First-principles data

GaIn2AsSb2 [#44] by HSE06 (remark: doubtful: it includes the strain energy of another functional's geometry) → E_form -0.25 eV per atom
PtHfSr2O6 [#12], biaxially strained by +3% in the (001) plane, cell otherwise fixed by SOGGA11-X → calculated lowest direct bandgap 5.630 eV
PtRhMoTa [#47] by r2SCAN → min. optical phonon freq. at Γ (imag. as negative) 118.0 cm-1
KBr2Cl [#166] by HSE06 (remark: doubtful) → hole effective mass (harmonic mean over directions) 2.264 mₑ
ZnTi2Zr3 [#123] by HISS → C33 131.2 GPa, C44 87.90 GPa, Poisson's ratio from the Hill-averaged bulk and shear moduli 0.325, longitudinal wave speed c_L in a polycrystal 5.230 km/s, aggregate shear-wave velocity V_S 2.666 km/s, θ_D from the mean sound velocity 327.6 K
Lu2ZrRh [P4/mmm], on the lattice of Hf2ZrRh by PBEsol → min. optical phonon freq. at Γ (imag. as negative) 84.05 cm-1
NbSi2 [Cmcm], +2.4% biaxial strain in the (001) plane by rVV10 → electronic density of states near the Fermi level (within about 0.2 eV) 0.456 states/eV per atom, E_strain 14.06 meV atom⁻¹, mean in-plane stress σ_∥ (positive = tensile) 5.788 GPa
HgCd2MgTe4 [#111], 1 GPa by r2SCAN → min. optical phonon freq. at Γ (imag. as negative) 21.88 cm-1
ZnAg2SiS3Se [#8], at the lattice parameters of Ag2CdSiS3Se by DSH → calculated lowest direct bandgap 2.094 eV
AlGa2PAs2 [#156] by PET-OMat-S (machine-learned potential) → volume 22.7 A^3/atom
Ni2Zr2Ca [#139] by HISS (remark: without LO-TO splitting) → highest optical phonon frequency at Γ 259 cm-1
MgZn2O3 [P3m1], +1% biaxial strain in the (0001) plane by HSE06 → calculated lowest direct bandgap 2.815 eV; vs lab value: MgZn2O3 (alloy, P63mc): band gap = 3.99 eV (film, optical transmission)
ZnRuZrHf [#139] by PBEsol → compression modulus 154 GPa
AuK5Br4 [#12] by DD-PBE0 → calculated lowest direct bandgap 5.379 eV
MgZn3Se2Te2 [P3m1], -3.6% biaxial strain in the (0001) plane by r2SCAN+D3(BJ) → volume 25.0 A^3/atom
PdCs2Se2 [#71] by r2SCAN+D3(BJ)-ATM (remark: without LO-TO splitting) → highest optical phonon frequency at Γ 229 cm-1
Co3YB2 [#191], 15 GPa by HSEsol (remark: without LO-TO splitting) → highest optical phonon frequency at Γ 682 cm-1
InHg2AgSe2S2 [#42] by BEEF-vdW → highest Γ-point phonon frequency of the simulation cell 264.2 cm-1
BaRbP [#216] by LDA → calculated energy band gap 0.91 eV
Ba2SH2 [#164] by LDA → CBM effective mass 0.65 mₑ
Ti2SiC [#160] by PET-OMat-S (machine-learned potential) → volume 13.0 A^3/atom
chalcopyrite silver indium selenide by HSE06 → calculated energy band gap 0.96 eV; vs lab value: band gap = 1.24 eV (chalcopyrite, 300 K)
LaRa2PO6 [#225] by r2SCAN (remark: without LO-TO splitting) → highest optical phonon frequency at Γ 730 cm-1
NbMoZrN3 [#156] by r2SCAN → volume 10.9 A^3/atom